First-principles data

Within DFT (LDA), MgLaPdAg (space group R3m, rhombohedral) is found to have an average volume per atom of 21.5 Å³/atom.

Ta4WMoRu2 (space group Amm2) was studied in PET-OMAD-S (machine-learned potential), where its average volume per atom equals 15.9 Å³/atom.

Within DFT-r2SCAN, Ca3Pb6BiSb2 (space group C2/m, monoclinic) is found to have an average volume per atom of 29.7 Å³/atom.

Within rMS-RPBEl, LiLuC2O6 (space group R-3) (+1.6% uniaxial strain along [0001]) is found to have an average volume per atom of 11.3 Å³/atom.

Within PET-OMAD-S (machine-learned potential), In3AlSbN3 (space group Pmm2, orthorhombic) is found to have an average volume per atom of 17.8 Å³/atom.

Within r²SCAN+D3(BJ), As4Se3 (space group R-3m) (at 1.5 GPa) is found to have an average volume per atom of 21.9 Å³/atom.

Within r²SCAN+SOC, MoNiSi2 (space group P4/nmm, tetragonal) is found to have an average volume per atom of 12.9 Å³/atom.

As measured, RbTaO3 (C2/m) has a volume of 16.53 Å³/atom (diffraction). Within PBEsol+SOC, rubidium tantalate (space group Pm-3m, cubic) is found to have an average volume per atom of 13.1 Å³/atom.

Be2ZnCdTe4 (space group Pc) was studied in DFT-PBEsol, where its average volume per atom equals 26.0 Å³/atom.

CdGaSbS (space group R3m, rhombohedral) was studied in PET-MAD-S 1.6 (machine-learned potential), where its average volume per atom equals 27.2 Å³/atom.

Within DFT-r2SCAN, K2LuAlO4 (space group P2/m) is found to have an average volume per atom of 13.3 Å³/atom.

When SrZnO2 (Pnma) is measured, the volume is 13.90 Å³/atom (diffraction). Within rigid-ion Morse (force field), strontium zinc oxide (space group R-3m, rhombohedral) (remark: doubtful: it relaxed to a cell whose proportions differ from the given one's by over 8%) is found to have an average volume per atom of 19.7 Å³/atom.

Within DFT-r2SCAN, Mg2CdZn2Te5 (space group R3m, rhombohedral) is found to have an average volume per atom of 31.9 Å³/atom.

CsNaHgO2 (space group I4mm, tetragonal) was studied in SevenNet-l3i5+D3(BJ) (machine-learned potential), where its average volume per atom equals 23.9 Å³/atom.

Within SOGGA, Au2ZnGe (space group Fm-3m) is found to have an average volume per atom of 16.4 Å³/atom.

Within HSEsol, MgYZn2Ga (space group I-4m2, tetragonal) is found to have an average volume per atom of 19.0 Å³/atom.

ordered Sn0.5Ge0.5As (space group I-42d, tetragonal) was studied in HISS (remark: doubtful: it relaxed to a cell whose proportions differ from the given one's by over 8%), where its average volume per atom equals 25.1 Å³/atom.

Within HISS, TaRu3Ga2 (space group P4/mmm, tetragonal) is found to have an average volume per atom of 14.0 Å³/atom.

Sr2Ca4Te5Se (space group C2/m, monoclinic) was studied in DFT-r2SCAN, where its average volume per atom equals 33.1 Å³/atom.

AlBNP (space group Pmc21, orthorhombic) (+2% biaxial strain in the (001) plane) was studied in DFT-PBEsol, where its average volume per atom equals 11.8 Å³/atom.

In experiments on CuZn2GaS4 (I-42m), the volume is 19.03 Å³/atom (299 K, diffraction). Within TM, stannite-type CuZn2GaS4 is found to have an average volume per atom of 18.9 Å³/atom.

Within MS-PBEl, YSc2N (space group R-3m, rhombohedral) is found to have an average volume per atom of 20.2 Å³/atom.

Ca2AlVO6 (space group Fm-3m, cubic) was studied in PET-MAD-S 1.6 (machine-learned potential), where its average volume per atom equals 10.3 Å³/atom.

Within DFT-r2SCAN, LaIrAs2 (space group R-3m, rhombohedral) is found to have an average volume per atom of 20.6 Å³/atom.

Pt5GaP (space group P4/mmm, tetragonal) (-4.5% uniaxial strain along [110]) was studied in WC, where its average volume per atom equals 14.7 Å³/atom.

NaTlSe2 (space group P-6m2, hexagonal) was studied in DFT-PBEsol, where its average volume per atom equals 27.9 Å³/atom.

Sc2AsSe (space group P63/mmc, hexagonal) was studied in DFT-PBEsol, where its average volume per atom equals 19.9 Å³/atom.

Within DFT (LDA), Ta2InC (space group R3m, rhombohedral) is found to have an average volume per atom of 14.9 Å³/atom.

Within DFT-r2SCAN, Sc2C (space group P63/mmc) is found to have an average volume per atom of 18.0 Å³/atom.

Within DFT-r2SCAN, K2ScSbTe3S (space group Pm) is found to have an average volume per atom of 32.1 Å³/atom.

YPd2As2 (space group P-3m1, trigonal) was studied in DFT-r2SCAN, where its average volume per atom equals 19.6 Å³/atom.

Experimentally, NaBa4B3N6 (Im-3m) has a volume of 17.72 Å³/atom (diffraction). NaBa4B3N6 (space group Im-3m, cubic) was studied in DFT (LDA), where its average volume per atom equals 16.8 Å³/atom.